Calculated properties

According to SevenNet-l3i5 (machine-learned potential), Cl incorporated on the O sublattice (site 3 of 5) in TiO<sub>2</sub> (titania) (C2) (1 of 16 replaced) has a substitutional energy of 2.04 eV.
According to GGA-PBEsol, β-diniobium nitride (P-31m) has a formation energy from the elements of -1.07 eV/atom. Experiment gives it a formation enthalpy of -255.6 kJ/mol, or -0.8832 eV/atom (298.15 K, combustion bomb calorimetry).
At the MACE-MPA-0+D3(BJ) (machine-learned potential) level, ordered Sc<sub>0.25</sub>Al<sub>0.5</sub>In<sub>0.25</sub>N (Pmmm) shows a Debye characteristic temperature from elastic data of 777.6 K.
According to DFT-LDA, L12 PtNi3 (Pm-3m) (remark: doubtful: it includes the strain energy of another functional's geometry) has a formation energy from the elements of -0.01 eV/atom.
At the GGA-PBEsol level, the (10-10) surface plane of ordered Mg<sub>0.5</sub>Zn<sub>0.5</sub>Se (P6<sub>3</sub>mc) (10.6 Å thick) shows an average nearest-neighbor distance of 2.429 Å, a z<sub>max</sub> − z<sub>min</sub> of the slab's atomic positions of 10.03 Å and a shortest interatomic distance of 2.357 Å.
According to GGA-PBEsol, the (010) surface plane of BiSeI (bismuth selenoiodide) (Pnma) (4.2 Å thick) has a calculated band gap of 1.84 eV. Experiment gives bulk BiSeI (Pnma) an optical gap of 1.28 eV (optical absorption).
According to HSE, the (11-20) surface plane of ordered Cd<sub>0.5</sub>Zn<sub>0.5</sub>S (R3m) (5.9 Å thick) has a calculated band gap of 3.27 eV.
At the WC level, a neutral Ga vacancy (6-fold site) in GaAlO3 (Cm) (30-atom cell) shows a total spin moment per cell of 3 μ_B and a highest spin moment of any atom of 0.481 μ_B.
At the PBE+D3(BJ) level, an atomically thin sheet of SSb2SeTe (R3m, no. 160) (3L) (remark: doubtful: the gap is so narrow that the bands may be inverted) shows an electron band mass of 0.13 m₀.
At the PET-OMat-S (machine-learned potential) level, ordered In<sub>0.625</sub>Al<sub>0.375</sub>Te (C2) shows a K<sub>0</sub> of 20 GPa.
According to GGA-PBE, Mn incorporated on the Ni sublattice in LuNi<sub>2</sub>B<sub>2</sub>C (lutetium nickel borocarbide) (I4/mmm) (1 of 10 replaced) has a lattice constant a of 3.470 Å, a c-axis length of 10.58 Å, a mean dopant-site bond length (CN = 4) of 2.029 Å and an atomic volume change ΔΩ/Ω<sub>0</sub> of 0.139 %.
According to HSE06@PBE, the (010) surface plane of Ge<sub>2</sub>N<sub>2</sub>O (Cmc2<sub>1</sub>) (5.8 Å thick) has a calculated band gap of 2.72 eV.